Cu2Ga2SeTe3 [Cm, no. 8] by PET-MAD-S 1.6 (machine-learned potential) → shear modulus (Hill average) 24.12 GPa, Young's modulus (Hill average) 62.90 GPa, highest zone-centre vibration of the computed cell 240.7 cm⁻¹, energy relative to the C2 order 27.06 meV/atom, Poisson's ratio (Hill average) 0.304, longitudinal speed of sound in a polycrystal 3.841 km/s
AuCu8 [I4/mmm, no. 139] by SevenNet-l3i5 (machine-learned potential) → shear modulus (Hill average) 35.64 GPa, Young's modulus (Hill average) 99.16 GPa, elastic constant C11 209.9 GPa, elastic constant C12 106.0 GPa, elastic constant C13 140.5 GPa, elastic constant C33 173.6 GPa
PbMgSe2 [P4/mmm, no. 123] by PET-OMat-S (machine-learned potential) → shear modulus (Hill average) 29.64 GPa, Young's modulus (Hill average) 75.09 GPa, elastic constant C11 90.30 GPa, elastic constant C12 50.87 GPa, elastic constant C13 19.55 GPa, elastic constant C33 122.3 GPa
Cs2AgAuS2 [P-6m2, no. 187] by LDA+SOC → shear modulus (Hill average) 15.18 GPa, Young's modulus (Hill average) 41.07 GPa, elastic constant C11 84.82 GPa, elastic constant C12 66.63 GPa, elastic constant C13 20.89 GPa, elastic constant C33 58.59 GPa
Na4Ga3Ge [Pmm2, no. 25] by SevenNet-0 (machine-learned potential) → shear modulus (Hill average) 6.04 GPa, Young's modulus (Hill average) 16.05 GPa, Poisson's ratio (Hill average) 0.328, longitudinal speed of sound in a polycrystal 2.889 km/s, transverse speed of sound in a polycrystal 1.460 km/s, elastic Debye temperature 161.7 K
ordered Mg0.25Cd0.75S [R-3m, no. 166] by DFT (r2SCAN) → shear modulus (Hill average) 41.51 GPa, Young's modulus (Hill average) 106.6 GPa, elastic constant C11 137.9 GPa, elastic constant C12 53.45 GPa, elastic constant C13 55.10 GPa
Y3Co7Ru2 [R-3m, no. 166] by MACE-MPA-0 (machine-learned potential) → shear modulus (Hill average) 42.00 GPa, Young's modulus (Hill average) 114.2 GPa, elastic constant C11 197.7 GPa, elastic constant C12 108.7 GPa, elastic constant C13 97.06 GPa, elastic constant C33 219.8 GPa
MgSc2SiSe6 [R-3, no. 148] by SevenNet-l3i5 (machine-learned potential) → shear modulus (Hill average) 26.85 GPa, Young's modulus (Hill average) 68.59 GPa, elastic constant C11 81.43 GPa, elastic constant C12 32.70 GPa, elastic constant C13 34.83 GPa, elastic constant C33 96.64 GPa
fcc platinum by CHGNet 0.3.0 (machine-learned potential) → shear modulus (Hill average) 27.40 GPa, Young's modulus (Hill average) 79.15 GPa, elastic constant C11 256.3 GPa, elastic constant C12 226.6 GPa, elastic constant C44 41.22 GPa, Poisson's ratio (Hill average) 0.444 [measured: shear modulus = 59.7 GPa, Young's modulus = 170 GPa (polycrystal, wire), C11 = 347 GPa (fcc), C12 = 251 GPa (fcc), C44 = 77 GPa (extrapolated to 0 K), Poisson's ratio = 0.39 (298 K)]
InAsS3Se [P1, no. 1], lattice parameters set to InPS3Se values by DFT (PBEsol) → shear modulus (Hill average) 10.83 GPa, Young's modulus (Hill average) 28.38 GPa, Poisson's ratio (Hill average) 0.309, longitudinal speed of sound in a polycrystal 3.102 km/s, transverse speed of sound in a polycrystal 1.629 km/s
Re7Fe [Fm-3m, no. 225], lattice parameters set to Mn7Fe values by MACE-MPA-0 (machine-learned potential) → shear modulus (Hill average) 332.9 GPa, Young's modulus (Hill average) 903.6 GPa, elastic constant C11 1331 GPa, elastic constant C12 914.6 GPa, elastic constant C44 456.3 GPa, Poisson's ratio (Hill average) 0.357
Cd2Sc3AlO8 [R-3m] by SevenNet-l3i5 (machine-learned potential) → shear modulus (Hill average) 55.10 GPa, Young's modulus (Hill average) 146.4 GPa, elastic constant C11 240.8 GPa, elastic constant C12 116.2 GPa, elastic constant C13 88.37 GPa, elastic constant C33 219.1 GPa